Computed values

According to r2SCAN, GaVC2 in Cm (+1.5% biaxial strain in the (001) plane) has a calculated Eg of 0.39 eV. According to HSE06@PBE, LiAsF6 in R-3 has a calculated Eg of 7.44 eV. At the HSE06 level, Na2HfMoO6 in R3 shows a calculated Eg of 3.10 eV. According to MS2, Ce2SnO6 in P-3m1 has a calculated Eg of 1.72 eV. At the GW (G0W0@PBE) level, Na4BaS2I2 in P4/mmm shows a calculated Eg of 3.63 eV. According to LAK, GeSi11 in P3m1 has a calculated Eg of 0.95 eV. At the optB86b-vdW level, LaVO3 in Pm-3m shows a calculated Eg of 0.00 eV. In experiments on LaVO3 (Pnma), the optical gap is 1.0 eV (indirect absorption edge, approximate). At the PBEsol level, sodium thioantimonite in R3c shows a calculated Eg of 2.39 eV. At the TPSS level, ordered TlCl0.5Br0.5 in R-3m shows a calculated Eg of 2.20 eV. At the HSE06@PBE level, Hf2SnSiO8 in Cmm2 (+1.5% biaxial strain in the (010) plane) shows a calculated Eg of 4.25 eV. At the PBEsol level, AgNi2Sb in R-3m (at 4.5 GPa) shows a calculated Eg of 0.00 eV. At the HSE06 level, ordered RuGe0.5Si0.5 in P2_1 (-3% biaxial strain in the (001) plane, other dimensions held) (remark: doubtful: the step to a band edge, which was taken from another method's bands, may not hold here) shows a calculated Eg of 0.49 eV. In the lab, unstrained RuGe0.5Si0.5 (alloy, P213) shows a band gap of 0.2 eV (electrical transport). At the MS2 level, LiAg2As in Fm-3m shows a calculated Eg of 0.00 eV. According to LAK, TaCrC2 in R-3m has a calculated Eg of 0.00 eV. At the vdW-DF level, Hf2ZrVO8 in Cmmm (-3.6% biaxial strain in the (001) plane, other dimensions held) shows a calculated Eg of 0.00 eV. According to PBE0@PBE, Sn3Si5 in C2/c (-2.4% uniaxial strain along [100]) has a calculated Eg of 1.44 eV.